Calculated properties

Calculations on In6P5As in P3m1 with DFT (PBEsol) yield a volume of 25.8 Å³ per atom. With PET-OMat-S (machine-learned potential), we obtain for Co4Fe2AlGe in No. 129 a volume of 11.7 Å³ per atom. Calculations on Zr3Si5C8 in P-4 with r2SCAN meta-GGA yield a volume of 12.4 Å³ per atom. With PBE+D3(BJ), we obtain for ordered W0.5Mo0.5Se2 in No. 187 (+1.2% biaxial strain parallel to (0001)) a volume of 20.2 Å³ per atom. With SevenNet-l3i5 (machine-learned potential), we obtain for Al2Ta in No. 191 a volume of 16.1 Å³ per atom. With DFT (PBEsol), we obtain for NbWAl10 in No. 149 (-1.5% biaxial strain parallel to (0001)) a volume of 15.2 Å³ per atom. With r2SCAN meta-GGA, we obtain for rocksalt CsCl a volume of 42.8 Å³ per atom. As measured, it has a volume of 43.24 Å³/atom (diffraction). Calculations on HfTaSi8C10 in Cm with GFN1-xTB (tight binding) yield a volume of 12.0 Å³ per atom. Calculations on ordered Hf0.5Zr0.5S2 in No. 65 (under 4 GPa pressure) with DFT (PBE) yield a volume of 22.1 Å³ per atom. Calculations on TiMn2Pd3 in No. 157 with DFT (PBE) yield a volume of 15.1 Å³ per atom. With rigid-ion Morse (force field), we obtain for monoclinic ZrO2 in P21/c (+2% uniaxial strain along [001]) a volume of 11.9 Å³ per atom. In experiments on unstrained ZrO2 (P21/c), the volume is 11.74 Å³/atom (diffraction). With DFT (PBEsol), we obtain for CaRu2PAs in I4mm a volume of 16.7 Å³ per atom. Calculations on TiWO5 in I4mm with optB88-vdW yield a volume of 17.6 Å³ per atom. With DFT-LDA, we obtain for Pb2HfNbO6 in P4/mmm (-2% uniaxial strain along [100]) a volume of 13.1 Å³ per atom. Calculations on zincblende CdS in No. 216 with PBEsol+D3(BJ) yield a volume of 24.2 Å³ per atom. In experiments on it, the volume is 24.81 Å³/atom (diffraction). Calculations on InGaAl2P4 in No. 111 with GFN1-xTB (tight binding) yield a volume of 22.7 Å³ per atom. Calculations on ordered Ge0.5Si0.5O2 in No. 65 (uniaxial [100] strain of +0.5%) with DFT (PBE) yield a volume of 8.9 Å³ per atom. Calculations on Al3GaO6 in Cm (+1.5% biaxial strain in the (010) plane) with DFT (PBE) yield a volume of 10.3 Å³ per atom. With DFT (PBEsol), we obtain for BaAlPb in P-6m2 a volume of 32.5 Å³ per atom. Calculations on NbMo2 in No. 69 with DFT (PBEsol) yield a volume of 16.0 Å³ per atom. With PET-OMat-S (machine-learned potential), we obtain for Pb5SnS4Se2 in No. 1 (-0.5% biaxial strain parallel to (001)) a volume of 27.5 Å³ per atom. Calculations on AgAl5S8 in No. 216 (under 6 GPa pressure) with PBE+D3(BJ) yield a volume of 17.2 Å³ per atom. With DFT-LDA, we obtain for Bi3Te2Se in No. 156 (uniaxial [1-100] strain of -4.5%) a volume of 31.0 Å³ per atom. Calculations on CuInS2 in No. 156 with DFT (PBE) yield a volume of 22.0 Å³ per atom. Experiment gives CuInS2 (I-42d) a volume of 21.04 Å³/atom (diffraction).